## Mn₅Co₆Ga (Cmmm, no. 65)
HSEsol results
remark: doubtful: the cell isn't fully relaxed
electronic DOS in a window of about ±0.4 eV centered on the Fermi energy: 0.344 states/eV per atom
spin polarization near the Fermi level: -30.11 %
largest local magnetic moment (spin contribution): 3.773 Bohr magnetons

## W₂HfS₅Te (Cm, no. 8)
r2SCAN+D3(BJ) results
average volume per atom: 21 Å³/atom

## In₄Ga₂N₃As₃ (P3m1, no. 156)
PET-OMat-S (machine-learned potential) results
remark: without LO-TO splitting
highest Γ-point phonon frequency: 496 1/cm

## Cd₅Zn₂S₆Se (R3m, no. 160), -3% strain applied along the [0001] axis
PBEsol results
strain energy per atom: 5.495 meV atom⁻¹
σ (uniaxial, tension positive): -2.300 GPa

## Rb2AuBr7 (I4/mmm)
M06-SX results
calculated electronic band gap: 2.6 eV

## alpha-cristobalite silicon dioxide, shear strain of +2.25% between the [001] and [100] directions
HSE06 results
electron effective mass: 0.55 m_0
lab value: SiO2 (amorphous): electron mass = 0.5 m_e (film, tunnelling effective mass, thermally grown thin oxide, Fowler-Nordheim tunnelling)

## Mg₂HfTiN₄ (P1̄, no. 2), P2/m configuration
PBEsol results
average volume per atom: 10 Å³/atom

## Cd2Mg4S3Se3 (P3m1)
r2SCAN results
elastic stiffness constant C13: 37.44 GPa
elastic stiffness constant C33: 90.42 GPa
elastic stiffness constant C44: 15.65 GPa
ν_VRH: 0.351
speed of sound (longitudinal, polycrystalline): 4.693 km s⁻¹
transverse acoustic velocity vT in polycrystalline form: 2.251 km s⁻¹

## Cd₂Hg₂STe₃ (P3m1, no. 156), -0.5% (0001) biaxial strain
PBE0-1/3+SOC results
average volume per atom: 32 Å³/atom

## MgInAlSe₄ (I4̄, no. 82)
HSE06 results
calculated electronic band gap: 2.8 eV

## C₃Se₂ (Cmce, no. 64)
rev-vdW-DF2 results
electron effective mass: 0.95 m_0

## Ti3Ru2Ir (I4/mmm)
r2SCAN results
lattice parameter a: 4.351 Å
unit cell dimension c: 18.47 Å
volumetric mass density: 10.22 g/cm^3
average nearest-neighbor distance ⟨dNN⟩: 2.656 Å
smallest first-neighbour distance of titanium: 2.648 Å
maximum first-shell bond length around titanium: 3.106 Å

## Cd7SSe5Te (R3m)
r2SCAN results
volumetric mass density: 6.816 g/cm^3
average nearest-neighbor distance ⟨dNN⟩: 2.833 Å
lattice parameter a: 4.033 Å
unit cell dimension c: 69.60 Å
average Cd-site bond length (6 nearest neighbors): 2.859 Å

## NbIrSi (F4̄3m, no. 216)
PET-OMat-S (machine-learned potential) results
shear modulus (VRH average): 92.46 GPa
Young's modulus (Voigt–Reuss–Hill average): 241.1 GPa
elastic stiffness constant C11: 307.9 GPa
elastic stiffness constant C12: 152.9 GPa
elastic stiffness constant C44: 104.0 GPa
ν_VRH: 0.304

## TiNiGe (P-6m2)
HSE06 results
calculated electronic band gap: 0.0 eV

## BaSrPb₂Se₄ (P2/m, no. 10)
r2SCAN results
average volume per atom: 32 Å³/atom

## BaCrFeP₂O₈ (R3, no. 146)
r2SCAN results
volumetric mass density: 4.588 g/cm^3
average nearest-neighbor distance ⟨dNN⟩: 1.723 Å
lattice parameter a: 4.815 Å
unit cell dimension c: 23.53 Å
average Cr-site bond length (6 nearest neighbors): 2.047 Å

## palladium silicide (P6₃/mmc, no. 194)
rSCAN results
average volume per atom: 14 Å³/atom
lab value: Pd2Si (P-62m): volume = 13.94 Å³/atom (diffraction)

## Hf₃Co₂Ag₃ (P6̄2m, no. 189)
SevenNet-0 (machine-learned potential) results
incompressibility: 113 GPa

## Mg2Zn3S4Se (Imm2)
PBEsol results
calculated electronic band gap: 2.2 eV

## Mo₂CrRhN (P4/mmm, no. 123)
HSE06 results
remark: doubtful
total magnetic moment per atom: 0.2 Bohr magnetons per atom

## Mn₃STe₂ (Imm2, no. 44), at the lattice parameters of Zn₃STe₂
r2SCAN results
electronic DOS in a window of about ±0.2 eV centered on the Fermi energy: 0.221 states/eV per atom
spin polarization near the Fermi level: -61.33 %
largest local magnetic moment (spin contribution): 4.418 Bohr magnetons

## UCuP₂ (I4/mmm, no. 139)
PBEsol results
total magnetic moment per atom: 0.4 Bohr magnetons per atom
lab value: net moment = 0.245 μB/atom (by magnetic measurements, on a single crystal)

## ZrW2TiC4 (C2/m)
r2SCAN results
smallest first-neighbour distance of titanium: 2.186 Å
maximum first-shell bond length around titanium: 2.248 Å

## Cu₃Mo₁₃ (Amm2, no. 38)
MACE-MPA-0 (machine-learned potential) results
lowest zone-center optical phonon frequency (negative if imaginary): 79.28 1/cm

## Rh₄Ni₂Pd₃ (Immm, no. 71)
PBEsol results
total magnetic moment per atom: 0.5 Bohr magnetons per atom

## BaSr₃Pt₄Te₄ (C2/m, no. 12), +1% strain applied along the [010] axis
MACE-MPA-0 (machine-learned potential) results
strain energy per atom: 0.442 meV atom⁻¹
σ (uniaxial, tension positive): 0.512 GPa

## CaIn₂ (P6₃/mmc, no. 194), +4.5% (112̄0) biaxial strain
PET-OMat-S (machine-learned potential) results
strain energy per atom: 21.54 meV atom⁻¹
⟨σ∥⟩ (tension positive): 2.552 GPa

## RuFe₃Zn₄ (P4/mmm, no. 123), at the lattice parameters of RuFe₃Al₄
PBEsol results
electronic DOS in a window of about ±0.2 eV centered on the Fermi energy: 0.886 states/eV per atom
spin polarization near the Fermi level: -52.49 %
largest local magnetic moment (spin contribution): 2.211 Bohr magnetons

## Sr₂LaRuO₆ (P1̄, no. 2)
HSE06 results
strong-absorption onset (α = 10 μm⁻¹): 3.899 eV
reflectance (589 nm): 15.54 %
refractive index at 589 nm: 2.301
Im(ñ) at 589 nm: 0.000
refractive index at 193 nm: 2.605
Im(ñ) at 193 nm: 0.288

## PtCo3B2 (Fmm2)
SOGGA results
electronic DOS in a window of about ±0.2 eV centered on the Fermi energy: 1.143 states/eV per atom
spin polarization near the Fermi level: -56.93 %
largest local magnetic moment (spin contribution): 1.083 Bohr magnetons

## H₂Cd₂O₃ (P3̄m1, no. 164)
QSGW results
calculated electronic band gap: 3.2 eV